Experimentally, Cs (Im-3m) has a volume of 111.66 Å³/atom (78 K, diffraction). vdW-DF2 gives bcc Cs a volume of 107.5 Å³/atom.
optB88-vdW gives FeB-type LaSi (Pnma) a net magnetic moment of 0.00 μB/atom.
In experiments on CaGeO3 (Pnma), the bulk modulus is 194 GPa (orthorhombic perovskite, single crystal, high-pressure single-crystal X-ray diffraction). RPA predicts that CaGeO3 perovskite (Pnma) (on the r2SCAN structure) has a bulk modulus of 210 GPa.
rev-vdW-DF2 gives Ca2CuO3 (Immm) a bulk modulus of 119 GPa.